Computed values

PET-OMat-S (machine-learned potential) gives ordered Zr₀.₅Ti₁.₅Si (Fmm2) a compression modulus of 132 GPa.
MACE-MPA-0 (machine-learned potential) gives Ru₂NiCuAl₂ (P4mm) a compression modulus of 185 GPa.
EAM (force field) gives Fe₂Ni₇ (P-62m) a compression modulus of 202 GPa.
HSE06 gives GaAl₄P₂As₃ (I-4m2) a compression modulus of 79 GPa.
optB88-vdW gives B2 ruthenium aluminide (Pm-3m) a compression modulus of 196 GPa. In the lab, RuAl (Pm-3m) shows a bulk modulus of 208 GPa (polycrystal, experimental column of Table 8).
PBEsol predicts that K₄Cd₄As₂BiSb (I4mm) has a compression modulus of 25 GPa.
PBEsol predicts that Ti₄Si₂CN (P-3m1) has a compression modulus of 186 GPa.
PBEsol gives Na₂Li₂CaBi₂ (R-3m) a compression modulus of 26 GPa.
PBEsol predicts that Pt3Cu2 (R-3m) has a compression modulus of 242 GPa.
PBEsol predicts that K₂MnSe₂ (Ibam) (remark: not the ground state) has a compression modulus of 23 GPa.
PET-OMat-S (machine-learned potential) gives Hf₃NbC₂Si₂ (P3m1) a compression modulus of 170 GPa.
PET-OMat-S (machine-learned potential) predicts that TaSb (P2₁3) (on the lattice of ScSb) has a compression modulus of 62 GPa.
MACE-MPA-0 (machine-learned potential) predicts that LiGeNO (Pmmn) has a compression modulus of 127 GPa.
r2SCAN predicts that HfMnAuRh (F-43m) (on the lattice of HfMnIrRh) has a compression modulus of 220 GPa.
PBEsol gives PbB2S4 (I422) a compression modulus of 53 GPa.
PET-OMAD-S (machine-learned potential) predicts that ordered Sn₀.₃₇₅Si₀.₆₂₅ (Pmm2) has a compression modulus of 64 GPa.
PET-OMat-S (machine-learned potential) gives Ru₅RhCo₁₀ (C222) a compression modulus of 153 GPa.
PET-OMat-S (machine-learned potential) predicts that Ga5Al3P6As2 (Cm) has a compression modulus of 74 GPa.
MEAM (force field) predicts that CoNi5 (Cmmm) has a compression modulus of 193 GPa.
PET-OMat-S (machine-learned potential) gives HgZn3SeTe3 (Amm2) a compression modulus of 41 GPa.
r2SCAN gives FeRu₅Si₄ (P4/mmm) (remark: not the ground state) a compression modulus of 268 GPa.
r2SCAN predicts that W3Co2Al3 (P-62m) has a compression modulus of 208 GPa.
SevenNet-l3i5 (machine-learned potential) gives TaTi₂O₆ (P312) a compression modulus of 177 GPa.
SevenNet-l3i5 (machine-learned potential) gives CoCu₅Ni₂ (I4/mmm) a compression modulus of 162 GPa.
MACE-MPA-0 (machine-learned potential) gives LaOs2Ge2 (I4/mmm) a compression modulus of 119 GPa.
rVV10 gives ScAl₃S₄F₄ (P3m1) a compression modulus of 32 GPa.
r2SCAN gives In2GaPBi2 (I-4m2) (on the lattice of In2GaPSb2) a compression modulus of 60 GPa.
r2SCAN gives HfV2N2 (Immm) (on the lattice of HfTi2N2) a compression modulus of 163 GPa.
SevenNet-0 (machine-learned potential) predicts that MnPd6In (P4/mmm) has a compression modulus of 143 GPa.
PET-OMat-S (machine-learned potential) predicts that CuAg3Al3 (R3m) has a compression modulus of 93 GPa.
HSE06 gives CoWAs₂ (P6₃/mmc) a compression modulus of 201 GPa.
r2SCAN gives Sc2Co3Fe (P63/mmc) (remark: doubtful) a compression modulus of 136 GPa.